Simulation summary

## Al₂AsN (Cm, no. 8), under biaxial strain of +0.5% in the (010) plane
SevenNet-l3i5 (machine-learned potential) results
elastic strain energy: 0.373 meV per atom
mean in-plane normal stress in the tension-positive convention: 0.745 GPa

## Au₂Ti (I4/mmm, no. 139), under biaxial strain of +1.6% in the (001) plane
DFT (PBE) results
lowest optical phonon frequency at Γ (imaginary shown as negative): 115.9 cm^-1

## anatase VO₂, at the lattice parameters of TiO₂
DFT-LDA results
magnetic moment: 0.33 μB per atom

## SnSi₃Ge₄ (Pmm2, no. 25)
DFT (PBEsol) results
calculated lowest direct bandgap: 0.275 eV

## Ni₃Pt (C2/m, no. 12), uniaxially strained by +2% along [010]
MEAM (force field) results
elastic strain energy: 3.144 meV per atom
uniaxial stress (tension positive): 3.617 GPa

## ZnSe
WC results
average electron effective mass: 0.09 m_0
measured: electron mass 0.16 m_e (298 K, density-of-states)

## GaInS₃ (C2/m, no. 12), under biaxial strain of +1% in the (001) plane
r2SCAN meta-GGA results
largest In–ligand distance in the first coordination shell: 2.907 angstrom
strain component in the direction normal to (001): -0.555 %

## TiBi₂MgO₆ (R3̄, no. 148), under biaxial strain of -3% in the (0001) plane
B3LYP results
calculated E_gap: 4.05 eV

## SnRh (P6₃/mmc, no. 194)
r2SCAN meta-GGA results
formation energy per atom: -0.48 eV per atom

## AlB2-type TaB₂, at a pressure of 2 GPa
SCAN results
volume: 9.0 A^3/atom
measured: TaB2 (P6/mmm) at ambient pressure: volume 8.81 Å³/atom (diffraction)

## Pb₄S₂SeTe, sheet
DFT (PBE) results
calculated lowest direct bandgap: 1.284 eV

## VGaAg₂Te₄ (I4̄, no. 82), uniaxially strained by +1% along [001]
DFT-LDA results
maximum atom-resolved spin moment: 1.786 μ_B
elastic strain energy: 0.215 meV per atom
uniaxial stress (tension positive): 0.249 GPa

## SiGe (R-3m)
DFT-LDA results
lowest optical phonon frequency at Γ (imaginary shown as negative): 76.49 cm^-1

## SnSiO4 (Cmmm), -2% biaxial strain in the (001) plane
PET-OMat-S (machine-learned potential) results
volume: 10.0 A^3/atom

## ZnLiPt₂ (P4/mmm, no. 123)
r2SCAN meta-GGA results
lowest optical phonon frequency at Γ (imaginary shown as negative): 97.68 cm^-1

## Co2CrSi (Fm-3m)
DFT (PBE) results
volume: 11.2 A^3/atom

## ScInS₃ (P6₃/mmc, no. 194)
MACE-MPA-0 (machine-learned potential) results
volume: 23.4 A^3/atom

## NbTaCN (P4/mmm, no. 123), uniaxially strained by +4.5% along [001]
r2SCAN meta-GGA results
volume: 11.3 A^3/atom

## LuCs₃Cl₃Br₃ (R3m, no. 160), at a pressure of 0.5 GPa
PBE0@PBE results
calculated lowest direct bandgap: 6.425 eV

## Ni₂Pt (I4/mmm, no. 139), uniaxially strained by +1.6% along [110]
DFT (PBE) results
volume: 12.7 A^3/atom

## zinc-blende CdS (F-43m)
PW91 results
calculated lowest direct bandgap: 0.971 eV
measured: band gap 2.42 eV (sphalerite, 298 K)

## AlGaNAs (P3m1, no. 156)
r2SCAN meta-GGA results
remark: doubtful: differences from other cells or methods may come from unequal k-meshes, smearings or other settings; without LO-TO splitting
top zone-centre optical mode: 675 cm^-1

## Zn₅Mg₃O₈ (P3m1, no. 156), uniaxially strained by +3% along [11̄00]
rigid-ion Morse (force field) results
volume: 11.8 A^3/atom

## Sn₂K₂Se₅ (C2/c, no. 15)
PET-OMat-S (machine-learned potential) results
volume: 31.9 A^3/atom